PbBi3 (R3m, #160), ISPIN = 1 by r2SCAN+rVV10 -> volume 34.0 Å³ per atom
LiCu3Bi8Te2 (P3m1, #156) by r2SCAN+rVV10 -> shear modulus 16 GPa, Young's modulus 43 GPa
AuBi2 (P-3m1, #164) by G0W0 from r2SCAN -> lifetime of electrons at 2 eV by G0W0 6.9 fs, inelastic mean free path of electrons at 2 eV by G0W0 8.7 nm, inelastic mean free path of electrons at 5 eV by G0W0 1.8 nm, lifetime of holes at 2 eV by G0W0 5.6 fs, inelastic mean free path of holes at 2 eV by G0W0 5.3 nm
Ag3PS4 (Cm), (11-1) surface by r2SCAN+rVV10 (remark: may be polar) -> surface energy 0.54 J/m²
ZrAg2 (P6/mmm, #191) by r2SCAN -> root-mean-square Fermi velocity 5.43 10⁵ m/s, plasma frequency along a 4.72 eV, plasma frequency along b 4.72 eV, plasma frequency along c 5.99 eV
Cs4SnO4 (C2/c) by r2SCAN -> calculated band gap 3.01 eV
Hf8C2O (C2/m, #12) by r2SCAN -> formation energy -0.88 eV per atom
ZnAlGeN3 (C2221, #20) by HSE06 -> calculated least direct gap 3.66 eV, calculated band gap with spin-orbit coupling 3.66 eV
CaV4O11 (C2/m) by r2SCAN -> density 2.84 g/cm³, energy above competing phases 54 meV/atom, cohesive energy 5.86 eV/atom
FeZn3 (P63/mmc), j: 0.95, double counting: fixed, bands: r2scan, kelvin: 600 by r2SCAN+DMFT at 600 K with J = 0.95 eV and a fixed double counting, paramagnetic, with an assumed rate for phonons -> paramagnet's resistivity at 600 K by DMFT 144 μΩ cm
indium monotelluride (InTe) (P63/mmc, #194), carriers: holes by a model fitted to full electron-phonon transport (PBEsol, on bands fitted to HSE06's, with spin-orbit coupling) -> best power factor with holes, as a mean over directions, by a model fitted to full matrix elements 6.7 μW/(cm K²)
MgPdPtSb (F-43m, #216) by r2SCAN+rVV10 -> bulk modulus 135 GPa
Ag2MgGeTe4 (I-4) by HSE06 -> calculated least direct gap 1.12 eV
CaY3Te3I2 (R3m) by r2SCAN+rVV10 -> width of the clear window above the lowest plasmon 0.00 eV, width of the hyperbolic range of photon energy 0.56 eV, chroma C* 40, lightness L* 53, redness a* 33, yellowness b* 23
FePt12O16 (Fm-3) by r2SCAN+U (remark: the magnetic order is undecided) -> largest atomic moment 4.02 μB, magnetisation 0.16 T, size of the spin polarisation at Fermi level 5 %, lead of parallel spins over the best other order 0.0 meV per magnetic atom
LiVO3 (Cc) by DD-RSH-CAM -> calculated band gap 7.33 eV; vs measured: LiVO3 (C2/c): band gap = 3.1 eV (powder, 295 K, diffuse reflectance)
ScNb3O (P4/mmm) by PBEsol -> calculated band gap 0.00 eV
SrPt2S3 (P41212) by r2SCAN -> magnetic moment 0.00 μB per atom
cubic Laves phase UOs2 by r2SCAN -> spin polarisation of the current, negative for the minority spin 5 %, lowest plasma frequency of any direction 2.68 eV, highest plasma frequency of any direction 2.68 eV, resistivity times mean free path 15.6 10⁻¹⁶ Ω m², resistivity times mean free path, along the best axis 15.6 10⁻¹⁶ Ω m², resistivity times mean free path, along the worst axis 15.6 10⁻¹⁶ Ω m²
calcium hafnate (CaHfO3) (R3c, #161) by r2SCAN -> lattice thermal conductivity along a at 300 K by the Boltzmann equation in r2SCAN 8.26 W/(m K), lattice thermal conductivity along b at 300 K by the Boltzmann equation in r2SCAN 8.26 W/(m K), lattice thermal conductivity along c at 300 K by the Boltzmann equation in r2SCAN 8.46 W/(m K), free path beyond which half of the heat is carried at 300 K by the Boltzmann equation in r2SCAN 61.2 nm, mean lattice thermal conductivity with one isotope of each element at 300 K by the Boltzmann equation in r2SCAN 8.36 W/(m K), share of the heat-carrying phonons' scattering that is by four-phonon collisions at 300 K by the Boltzmann equation in r2SCAN 4.0 %
RbK2InAs2 (Pbcm, #57) by Boltzmann equation in r2SCAN+rVV10 -> share of the lattice thermal conductivity that is tunnelling between modes in r2SCAN with dispersion forces at 300 K 20 %, ratio of the best direction's lattice thermal conductivity to the worst's at 300 K by the Boltzmann equation in r2SCAN 1.58, lattice thermal conductivity in its worst direction at 300 K by the Boltzmann equation in r2SCAN 0.65 W/(m K), mean width of the phonons, as a share of their frequency, in r2SCAN with dispersion forces at 300 K 3.4 %, mean lattice thermal conductivity at 300 K by the Boltzmann equation in r2SCAN 0.82 W/(m K)
Cd8SbAsP2I4 (C2, #5) by r2SCAN+rVV10 -> density 4.92 g/cm³, energy above competing phases 47 meV/atom, cohesive energy 2.14 eV/atom
WB2P4 (P63/mmc, #194) by HSE06 -> formation energy -0.40 eV per atom
GaHf2TaO8 (I-42m), (001) surface by r2SCAN -> surface energy 1.16 J/m²